{"compound": "orthorhombic WMo2", "space_group": "No. 69", "system": "+2% biaxial strain in the (100) plane", "method": "PBE", "volume [Å³/atom]": 16.4}
{"compound": "rhombohedral GeBi2Sb2I2", "space_group": "No. 166", "method": "rev-vdW-DF2", "density [g/cm³]": 6.987, "mean distance to the nearest neighbour [Å]": 3.105, "lattice constant a [Å]": 4.374, "lattice constant c [Å]": 42.51, "mean distance from the Sb site to its 6 nearest neighbours [Å]": 3.042}
{"compound": "rhombohedral nickelous oxide", "space_group": "No. 166", "system": "-1% uniaxial strain along [11-20]", "method": "PBEsol", "volume [Å³/atom]": 8.7, "experiment": "unstrained NiO (Fm-3m): volume = 9.12 Å³/atom (diffraction)"}
{"compound": "TaTiRu2", "space_group": "P4/mmm", "system": "+4.5% shear strain between [110] and [001]", "method": "r²SCAN", "mean distance to the nearest neighbour [Å]": 2.659, "shortest distance from Ru to its first shell of neighbours [Å]": 2.659, "longest distance from Ru to its first shell of neighbours [Å]": 2.740}
{"compound": "orthorhombic LaAl2NbO7", "space_group": "No. 63", "method": "PBE", "calculated band gap [eV]": 3.41}
{"compound": "Mo2SSe3", "system": "nanosheet, -0.75% biaxial strain in its plane", "method": "PBE", "remark": "doubtful", "electron affinity [eV]": 4.10}
{"compound": "cubic TiV2", "space_group": "No. 227", "system": "-0.75% uniaxial strain along [111]", "method": "optB88-vdW", "density of states within about 0.2 eV of the Fermi level [states/eV per atom]": 2.540}
{"compound": "orthorhombic lithium cobalt(II) phosphate", "space_group": "No. 62", "system": "+3% uniaxial strain along [010]", "method": "LDA", "calculated band gap [eV]": 0.00, "experiment": "unstrained LiCoPO4 (Pnma): optical gap = 4.6 eV (powder, main absorption edge in diffuse reflectance)"}
{"compound": "rhombohedral Al4PAs2Sb", "space_group": "No. 160", "method": "r²SCAN", "volume [Å³/atom]": 23.8}
{"compound": "monoclinic Pb2Ni3F10", "space_group": "No. 12", "method": "PBE+U", "largest spin moment on one atom [μB]": 1.840}
{"compound": "trigonal YLuO3", "space_group": "No. 156", "system": "+2.4% biaxial strain in the (0001) plane", "method": "PBE", "remark": "without LO-TO splitting", "highest zone-center phonon [cm-1]": 494}
{"compound": "orthorhombic Ba3AlAs3", "space_group": "No. 64", "system": "+0.75% shear strain between [010] and [001]", "method": "HSE06@PBE", "calculated smallest direct gap [eV]": 1.306}
{"compound": "tetragonal Co6FeNi7", "space_group": "No. 123", "method": "PBEsol", "density of states within about 0.4 eV of the Fermi level [states/eV per atom]": 1.486, "spin polarisation near the Fermi level [%]": -75.52, "largest spin moment on one atom [μB]": 2.788}
{"compound": "orthorhombic In4PAs2Sb", "space_group": "No. 38", "system": "-1.6% uniaxial strain along [010]", "method": "r²SCAN", "calculated band gap [eV]": 0.00}
{"compound": "tin(II) sulfate", "system": "nanosheet, -0.5% biaxial strain in its plane", "method": "PBEsol", "electron affinity [eV]": 3.64}
{"compound": "monoclinic AgIn", "space_group": "No. 6", "system": "+1.6% biaxial strain in the (001) plane", "method": "r²SCAN", "lattice constant a [Å]": 5.561, "lattice constant b [Å]": 4.771, "lattice constant c [Å]": 8.264, "density [g/cm³]": 8.743, "mean distance to the nearest neighbour [Å]": 2.906, "shortest distance from In to its first shell of neighbours [Å]": 2.883}
{"compound": "orthorhombic BaSrCrO3", "space_group": "No. 44", "system": "at 3 GPa", "method": "PBEsol", "calculated band gap [eV]": 0.00}
{"compound": "rhombohedral cobalt monoaluminide", "space_group": "No. 166", "system": "+1% biaxial strain in the (0001) plane, other dimensions held", "method": "PBE", "mean Fermi velocity [10⁵ m/s]": 2.625, "spin polarisation near the Fermi level [%]": -44.50, "largest spin moment on one atom [μB]": 1.438, "energy relative to the unstrained cell [meV/atom]": 2.259, "mean in-plane stress, positive in tension [GPa]": 2.884}
{"compound": "ZnAl", "space_group": "R-3m", "system": "+2% biaxial strain in the (0001) plane", "method": "PBE+D3", "remark": "without LO-TO splitting", "highest zone-center phonon [cm-1]": 304}
{"compound": "tetragonal K2Na2OI2", "space_group": "No. 139", "method": "HSE06@PBE", "calculated band gap [eV]": 2.99}
{"compound": "ThCr2Si2-type LaCo2P2", "method": "PBEsol", "volume [Å³/atom]": 15.5}
{"compound": "orthorhombic ZnSnH6", "space_group": "No. 74", "method": "GLLB-SC", "electron effective mass [m_e]": 0.29}
{"compound": "orthorhombic PbGe9", "space_group": "No. 44", "method": "PBE", "volume [Å³/atom]": 25.6}
{"compound": "trigonal Cu2GaAlO4", "space_group": "No. 164", "method": "SevenNet-0 (machine-learned potential)", "elastic constant C44 [GPa]": 24.17}